Computed values

According to r2SCAN+rVV10, monoclinic cesium silver chloride Cs3AgCl4 (space group C2) has a volume of 31.5 Å³ per atom.
At the GGA-PBE level, tetragonal hafnium tantalum germanide HfTa3Ge2 (space group P4mm) shows a formation energy of -0.38 eV per atom.
According to r²SCAN, orthorhombic gadolinium tin sulfide Gd2SnS5 (space group Pbam) has a net magnetic moment of 0.00 μB per atom.
According to PBEsol+DMFT at 600 K with no U on the anions, paramagnetic, tetragonal manganese palladium fluoride Mn3Pd2F10 (space group P42/mnm) (double counting: following, kelvin: 600) has a paramagnet's gap by DMFT of 3.1 eV, a paramagnet's largest lasting local moment along one axis by DMFT of 4.8 μB and a largest instantaneous local moment along one axis by DMFT of 4.86 μB.
At the r²SCAN level, antifluorite dipotassium oxide shows an electronic permittivity by r2SCAN of 2.93.
According to r²SCAN, tetragonal CuTiF6 (copper(II) hexafluorotitanate) (space group P4/mmm) has a net magnetic moment of 0.00 μB per atom.
At the PBEsol+DMFT at 600 K level, tetragonal TiOF (titanium(III) oxyfluoride) (space group P4/mmm) (double counting: following, kelvin: 600) shows a magnetic ions' share of the states at the poorer edge of the gap by DMFT, taken as 0 if there is no gap or a wide band sets it of 0.0 %.
According to GGA-PBE, tetragonal potassium molybdenum fluoride KMoF6 (space group P42/mcm) has a formation energy of -2.68 eV per atom. In the lab, KMoF6 (P-4c2) shows a formation enthalpy of -2075 kJ/mol (298 K, alkaline hypochlorite hydrolysis calorimetry).